First-principles data

Q: What does WC give for tin nitride in I-43d?
A: The cell volume per atom is 14.6 Å³/atom.

Measurements on unstrained InN (P63mc) find a volume of 15.39 Å³/atom (diffraction).
Task: estimate the DFT-LDA result for rock-salt indium nitride in Fm-3m (uniaxial [001] strain of +0.75%).
Answer: cell volume per atom 12.2 Å³/atom

Measurements on HgSe (F-43m) find a bulk modulus of 51.7 GPa (zincblende).
Task: estimate the r²SCAN+rVV10 result for zinc-blende mercury selenide.
Answer: compression modulus 53 GPa

Q: What does WC give for MgZnAl4O8 in F-43m (remark: doubtful)?
A: The hole effective mass (harmonic mean over directions) is 1.042 m_0.